Calculated properties

formula, space group, system, theory, remark, result, observed
monoclinic Ag5Sn, No. 5, -, r2SCAN, -, lattice constant a 8.908 Å; lattice constant b 5.104 Å; lattice constant c 5.683 Å; density 9.984 g/cm³; mean distance to the nearest neighbour 2.931 Å; β of the conventional cell 122.1 °, -
cubic HfRuRhGa, No. 216, -, r2SCAN, -, lattice constant a 6.233 Å; density 12.40 g/cm³; mean distance to the nearest neighbour 2.699 Å; shortest distance from Rh to its first shell of neighbours 2.699 Å; longest distance from Rh to its first shell of neighbours 2.699 Å, -
cubic CaTeF6, No. 225, -, HSE06, -, lattice constant a 8.668 Å; density 2.872 g/cm³; mean distance to the nearest neighbour 2.090 Å, -
tetragonal SrHg2In2, No. 139, -, r2SCAN, -, lattice constant a 4.588 Å; lattice constant c 12.90 Å; density 8.784 g/cm³; mean distance to the nearest neighbour 2.994 Å, -
delafossite ScCuO2, R-3m, -, HSE06, -, lattice constant a 3.223 Å; lattice constant c 17.05 Å; density 4.563 g/cm³; mean distance to the nearest neighbour 1.903 Å, "a = 3.216, c = 17.089 Å (diffraction)"
tetragonal BiCuSeO, No. 129, under biaxial strain of -0.75% in the (001) plane, PBEsol, -, lattice constant a 3.867 Å; lattice constant c 8.972 Å; density 9.098 g/cm³; mean distance to the nearest neighbour 2.398 Å; shortest distance from O to its first shell of neighbours 2.316 Å; longest distance from O to its first shell of neighbours 2.316 Å, "unstrained BiCuSeO (P4/nmm): density = 8.9 g/cm³ (298 K, theoretical density from cell); unstrained BiCuSeO (ZrCuSiAs-type tetragonal, P4/nmm): a = 3.921, c = 8.913 Å (powder, XRD refinement)"
orthorhombic VRh, No. 65, under uniaxial strain of +1.6% in the [001] direction, r2SCAN, -, lattice constant a 5.712 Å; lattice constant b 6.666 Å; lattice constant c 2.832 Å; density 9.476 g/cm³; mean distance to the nearest neighbour 2.477 Å; shortest distance from V to its first shell of neighbours 2.323 Å, -
trigonal Ni2Ga2Sn, No. 164, -, r2SCAN, -, lattice constant a 4.247 Å; lattice constant c 4.858 Å; density 8.216 g/cm³; mean distance to the nearest neighbour 2.408 Å; shortest distance from Ni to its first shell of neighbours 2.371 Å; longest distance from Ni to its first shell of neighbours 2.833 Å, -
rhombohedral Cs2TeN2, No. 166, -, r2SCAN, -, lattice constant a 6.318 Å; lattice constant c 15.73 Å; density 3.862 g/cm³; mean distance to the nearest neighbour 2.576 Å, -
trigonal GeSiC, No. 156, under uniaxial strain of -2% in the [0001] direction, r2SCAN, -, lattice constant a 3.370 Å; lattice constant c 8.500 Å; density 4.478 g/cm³; mean distance to the nearest neighbour 1.959 Å; shortest distance from Ge to its first shell of neighbours 1.961 Å; longest distance from Ge to its first shell of neighbours 2.046 Å, -
ilmenite lithium niobate, -, under biaxial strain of +0.5% in the (0001) plane, r2SCAN, -, lattice constant a 5.235 Å; lattice constant c 14.20 Å; density 4.371 g/cm³; mean distance to the nearest neighbour 1.941 Å; shortest distance from Li to its first shell of neighbours 2.156 Å; longest distance from Li to its first shell of neighbours 2.256 Å, "unstrained LiNbO3 (R-3): a = 5.212, c = 14.356 Å (powder, Powder X-ray Rietveld refinement); unstrained LiNbO3 (R3c): density = 4.64 g/cm³ (298 K)"
tetragonal TaNb2W3, No. 123, -, r2SCAN, -, lattice constant a 3.227 Å; lattice constant c 9.680 Å; density 15.12 g/cm³; mean distance to the nearest neighbour 2.793 Å, -
triclinic BiPS, No. 1, -, r²SCAN+D3(BJ), "doubtful: the cells may differ in a second way, such as a distortion that only some of them made, so their differences needn't come from the stated change", lattice constant a 4.388 Å; lattice constant b 5.804 Å; lattice constant c 6.906 Å; density 5.935 g/cm³; mean distance to the nearest neighbour 2.311 Å; mean distance from Bi to its 2 nearest neighbours 2.679 Å, -
GeSbTe3, R3m, -0.8% uniaxial strain along [1-100], r²SCAN+rVV10, -, lattice constant a 4.072 Å; lattice constant c 31.33 Å; density 6.357 g/cm³; mean distance to the nearest neighbour 2.916 Å; shortest distance from Te to its first shell of neighbours 2.784 Å; longest distance from Te to its first shell of neighbours 3.121 Å, -
LiF2, P-1, -, PBEsol, -, lattice constant a 3.209 Å; lattice constant b 3.245 Å; density 2.235 g/cm³; mean distance to the nearest neighbour 1.737 Å, -
monoclinic Ag2HgSnS3Se, No. 8, under uniaxial strain of +2% in the [010] direction, r2SCAN, -, lattice constant a 8.296 Å; lattice constant b 8.328 Å; lattice constant c 7.228 Å; density 5.748 g/cm³; mean distance to the nearest neighbour 2.492 Å; shortest distance from Sn to its first shell of neighbours 2.425 Å, -
pyrite-type PtSb2, Pa-3, -, r2SCAN, -, lattice constant a 6.503 Å; density 10.59 g/cm³; mean distance to the nearest neighbour 2.697 Å; shortest distance from Sb to its first shell of neighbours 2.697 Å; longest distance from Sb to its first shell of neighbours 2.807 Å, "a = 6.44 Å (pyrite type), density = 10.964 g/cm³ (300 K)"
orthorhombic Y2ScInN4, No. 47, P = 5 GPa, r2SCAN, -, lattice constant a 3.347 Å; lattice constant b 4.698 Å; lattice constant c 6.669 Å; density 6.233 g/cm³; mean distance to the nearest neighbour 2.331 Å; shortest distance from In to its first shell of neighbours 2.349 Å, -
tetragonal Mg4ZnO5, No. 87, -, r2SCAN, -, lattice constant a 6.671 Å; lattice constant c 4.215 Å; density 4.295 g/cm³; mean distance to the nearest neighbour 2.095 Å, -
V2SiMoC4, P3m1, -0.5% biaxial strain in the (0001) plane, r2SCAN, -, lattice constant a 3.130 Å; lattice constant c 10.76 Å; density 4.986 g/cm³; mean distance to the nearest neighbour 1.914 Å; shortest distance from V to its first shell of neighbours 1.888 Å; longest distance from V to its first shell of neighbours 2.031 Å, -
trigonal PdNiAgIn2, No. 156, P = 8 GPa, r2SCAN, -, lattice constant a 4.278 Å; lattice constant c 5.360 Å; density 9.824 g/cm³; mean distance to the nearest neighbour 2.599 Å; shortest distance from Ag to its first shell of neighbours 2.679 Å; longest distance from Ag to its first shell of neighbours 2.931 Å, -
trigonal HfZr2S2Se4, No. 156, under biaxial strain of +1.5% in the (0001) plane, r²SCAN+D3(BJ), -, lattice constant a 3.791 Å; lattice constant c 18.11 Å; density 5.461 g/cm³; mean distance to the nearest neighbour 2.638 Å; shortest distance from Hf to its first shell of neighbours 2.563 Å; longest distance from Hf to its first shell of neighbours 2.690 Å, -
orthorhombic KNa2P, No. 59, -, HSE06, -, lattice constant a 4.923 Å; lattice constant b 6.445 Å; lattice constant c 7.082 Å; density 1.715 g/cm³; mean distance to the nearest neighbour 3.062 Å; mean distance from P to its 6 nearest neighbours 2.941 Å, -
In4Al2AsSb5, P3m1, -1% biaxial strain in the (0001) plane, r2SCAN, -, lattice constant a 4.451 Å; lattice constant c 22.13 Å; density 5.236 g/cm³; mean distance to the nearest neighbour 2.698 Å; shortest distance from As to its first shell of neighbours 2.640 Å; longest distance from As to its first shell of neighbours 2.697 Å, -